Computed values

At the DFT-r2SCAN level, Na2CdZn3AlGaS8 (P1) shows an average volume per atom of 22.0 Å^3/atom.
According to DFT-r2SCAN, BaBiSe3 (Imma) has an average volume per atom of 32.1 Å^3/atom. Experimentally, BaBiSe3 (P212121) has a volume of 30.14 Å³/atom (diffraction).
According to PET-OMAD-S+D3(BJ) (machine-learned potential), CsMg2Hg2As3 (Pmmm) has a lowest q = 0 optical phonon frequency ν_opt (minus sign if imaginary) of 28.95 cm^-1.
At the PET-OMat-S+D3(BJ) (machine-learned potential) level, YTi2TaO8 (I-4m2) (remark: without LO-TO splitting) shows a highest Γ-point phonon frequency of 884 cm^-1.